Crystal, Space group, System, Method, Formation enthalpy [eV atom⁻¹], expt.
Os4GeSi3, "R3, rhombohedral", -, r2SCAN+rVV10, -0.24, -
SrTlF5, "P4/mmm, tetragonal", -, optB86b-vdW, -2.82, -
L12 Rh3Hf, -, -, r2SCAN meta-GGA, -0.78, -
RhSrSi, "P4/nmm, tetragonal", NSP calculation, r2SCAN meta-GGA, -0.85, -
ScAgTe2, "I-42d, tetragonal", -, HSE06 hybrid DFT, -0.83, -
SrBaSbCl, "Pnma, orthorhombic", -, r2SCAN meta-GGA, -1.90, -
OsRbO3, "P6_3/mmc, hexagonal", -, r2SCAN meta-GGA, -1.43, -
AlPO4, "P-42m, tetragonal", -, r2SCAN meta-GGA, -2.66, "AlPO4 (P3221): formation enthalpy = -1734 kJ/mol (298.15 K, HF solution calorimetry of Juza et al.)"
WICl, P-1, no spin, r2SCAN+rVV10, -0.56, -
ZnMnGe, "P4/nmm, tetragonal", -, r2SCAN meta-GGA, -0.03, -
Heusler Pd2HoSb, -, -, r2SCAN meta-GGA, -0.91, -
RuCr5B4, "P4/m, tetragonal", -, DFT (PBE), -0.38, -